First-principles data

[r2SCAN meta-GGA] orthorhombic Ba4SeTe3 (space group Cmmm, No. 65): computed widest gap near the Fermi level = 2.009 eV, computed gap between filled and empty levels = 2.009 eV
[HSE06 hybrid DFT] cubic copper(I) tetracyanoborate (space group P-43m, No. 215): computed widest gap near the Fermi level = 4.822 eV, computed gap between filled and empty levels = 4.822 eV
[HSE06 hybrid DFT] orthorhombic cadmium stannate (space group Pbam, No. 55), carbon dopant on an oxygen site (CO) (5-fold site), 1 of 16 replaced: computed widest gap near the Fermi level = 1.234 eV, computed gap between filled and empty levels = 1.234 eV, net spin moment of the cell = 2 μB, largest spin moment on one atom = 1.036 μB
[evGW0@r2SCAN] MnV2ZrO6 (space group R3), neutral Mn-on-Zr antisite, 40-atom cell (remark: doubtful): computed widest gap near the Fermi level = 1.053 eV, computed gap between filled and empty levels = 1.053 eV
[HSE06 hybrid DFT] chalcopyrite magnesium silicon arsenide (space group I-42d, No. 122), scandium dopant on a magnesium site (ScMg), 1 of 16 replaced (remark: doubtful: the k-mesh, or the interpolation on it, may be too coarse): computed widest gap near the Fermi level = 1.572 eV, largest spin moment on one atom = 0.046 μB; vs experiment: undoped MgSiAs2 (I-42d): band gap 1.83 eV
[GGA-PBEsol] tetragonal SrCu2O2 (space group I41/amd, No. 141), cadmium dopant on a copper site (CdCu), x_Cd = 12.5% (remark: doubtful: the cells may differ in a second way, such as a distortion that only some of them made, so their differences needn't come from the stated change): computed widest gap near the Fermi level = 0.888 eV; vs experiment: SrCu2O2 (I41/amd): band gap 3.2 eV (p-type)
[HSE06 hybrid DFT] La3SbO7 (space group Cmcm): computed widest gap near the Fermi level = 4.709 eV, computed gap between filled and empty levels = 4.709 eV
[r2SCAN+rVV10] PdSiS2Se (space group C2/m), As substituting for Se, 1 in 6: computed widest gap near the Fermi level = 0.391 eV, computed gap between filled and empty levels = 0.391 eV
[TASK] monoclinic Pb2SSe (space group Pm, No. 6), nitrogen dopant on a sulfur site (NS) (site 2 of 3), 1 of 6 replaced: computed widest gap near the Fermi level = 1.161 eV, computed gap between filled and empty levels = 0.000 eV; vs experiment: undoped PbS0.5Se0.5 (alloy, Fm-3m): band gap 0.33 eV (300 K)
[rVV10] trigonal LaZrSbO6 (space group P312, No. 149): computed widest gap near the Fermi level = 3.320 eV, computed gap between filled and empty levels = 3.320 eV
[r2SCAN+rVV10] rhombohedral Ca2HgI4 (space group R-3m, No. 166): computed widest gap near the Fermi level = 3.474 eV, computed gap between filled and empty levels = 3.474 eV
[r2SCAN+D3(BJ)-ATM] Nb2WMo2S10, Re substituting for Mo (site 2 of 2) in a sheet, 1 in 4: computed widest gap near the Fermi level = 1.216 eV, computed gap between filled and empty levels = 0.000 eV
[B1WC] tetragonal zirconia (space group P42/nmc, No. 137): computed widest gap near the Fermi level = 5.543 eV, computed gap between filled and empty levels = 5.543 eV; vs experiment: band gap 5.8 eV (tetragonal)
[r2SCANh] chalcopyrite cadmium silicon arsenide: computed widest gap near the Fermi level = 1.612 eV, computed gap between filled and empty levels = 1.612 eV; vs experiment: band gap 1.6 eV
[DSH] monoclinic BaSr2Mn2Si4O14 (space group C2, No. 5): computed widest gap near the Fermi level = 5.953 eV, computed gap between filled and empty levels = 5.953 eV, largest spin moment on one atom = 3.608 μB
[HSE12] K2RuO2F4 (space group C2/m): computed widest gap near the Fermi level = 3.749 eV, computed gap between filled and empty levels = 3.749 eV
[SCAN+rVV10] monoclinic CdGa4O7 (space group C2/c, No. 15), neutral interstitial oxygen (O_{i}), simulation box of 24 atoms: computed widest gap near the Fermi level = 2.305 eV, computed gap between filled and empty levels = 2.305 eV
[GGA-PBEsol] orthorhombic Ba3CaTe4 (space group Cmmm, No. 65), neutral oxygen at an interstitial site (O_{i}), simulation box of 32 atoms: computed widest gap near the Fermi level = 1.338 eV, computed gap between filled and empty levels = 1.338 eV
[HSE06 hybrid DFT] tetragonal zinc aluminum selenide (space group I41/amd, No. 141), titanium dopant on an aluminum site (TiAl), 1 of 8 replaced: computed widest gap near the Fermi level = 2.023 eV, computed gap between filled and empty levels = 2.023 eV, net spin moment of the cell = 1 μB, largest spin moment on one atom = 0.860 μB; vs experiment: undoped ZnAl2Se4 (I-4): band gap 3.52 eV (13 K, optical energy gap)
[AM05] Y2MnSe4 (space group I41/amd), I substituting for Se, 1 in 16 (remark: doubtful: the moment doesn't fit the electron count, so bands are partly filled on this k-mesh): computed widest gap near the Fermi level = 0.759 eV, computed gap between filled and empty levels = 0.000 eV
[HSE06 hybrid DFT] tetragonal Li2ClBr (space group P-4m2, No. 115), neutral vacant bromine site (VBr), simulation box of 32 atoms: computed widest gap near the Fermi level = 3.963 eV, computed gap between filled and empty levels = 1.355 eV, net spin moment of the cell = 1 μB, largest spin moment on one atom = 0.013 μB
[HSE06 hybrid DFT] monoclinic Ag2MnF6 (space group C2/m, No. 12): computed widest gap near the Fermi level = 2.714 eV, computed gap between filled and empty levels = 2.714 eV, largest spin moment on one atom = 2.745 μB
[HSE06 hybrid DFT] TiSi2-type RuAl2, molybdenum dopant on a ruthenium site (MoRu), 1 of 8 replaced (remark: doubtful: the moment doesn't fit the electron count, so bands are partly filled on this k-mesh): computed widest gap near the Fermi level = 0.336 eV, computed gap between filled and empty levels = 0.000 eV, net spin moment of the cell = 1.75 μB, largest spin moment on one atom = 0.923 μB; vs experiment: undoped RuAl2 (Fddd): band gap 0.3 eV (polycrystal, 95% dense, Arrhenius fit of resistivity above 500 K)
[MN12-SX] cubic Ag3VTe4 (space group P-43m, No. 215): computed widest gap near the Fermi level = 1.218 eV, computed gap between filled and empty levels = 1.218 eV
[r2SCAN0] SrSnTeO6 (space group P312): computed widest gap near the Fermi level = 6.008 eV, computed gap between filled and empty levels = 6.008 eV
[HSE06 hybrid DFT] orthorhombic MgCd2SeTe2 (space group Imm2, No. 44), gallium dopant on a cadmium site (GaCd) (next to 2 Se and 2 Te), 1 of 10 replaced: computed widest gap near the Fermi level = 1.377 eV, computed gap between filled and empty levels = 0.000 eV
[r2SCAN+rVV10] triclinic H2Pb3O3I2 (space group P-1, No. 2): computed widest gap near the Fermi level = 2.535 eV, computed gap between filled and empty levels = 2.535 eV
[HSE06 hybrid DFT] orthorhombic barium hafnium sulfide (space group Cmcm, No. 63), neutral vacant barium site (VBa), simulation box of 30 atoms: computed widest gap near the Fermi level = 1.584 eV, computed gap between filled and empty levels = 0.000 eV
[DFT-LDA] monoclinic LiPbBr3 (space group P21/m, No. 11), zinc dopant on a lithium site (ZnLi), 1 of 6 replaced: computed widest gap near the Fermi level = 2.871 eV, computed gap between filled and empty levels = 0.000 eV
[r2SCAN+rVV10] CuBSSe (space group Cc), Sb substituting for S, 1 in 10: computed widest gap near the Fermi level = 1.104 eV, computed gap between filled and empty levels = 0.000 eV
[HSE06 hybrid DFT] rhombohedral Tl2InBiBr6 (space group R3, No. 146), chlorine dopant on a bromine site (ClBr) (site 2 of 2), 1 of 18 replaced: computed widest gap near the Fermi level = 2.176 eV, computed gap between filled and empty levels = 2.176 eV
[MN15] cubic indium nitride (space group F-43m, No. 216), niobium dopant on an indium site (NbIn), 1 of 16 replaced: computed widest gap near the Fermi level = 0.591 eV, computed gap between filled and empty levels = 0.000 eV; vs experiment: undoped InN (zincblende, F-43m): band gap 0.61 eV (direct)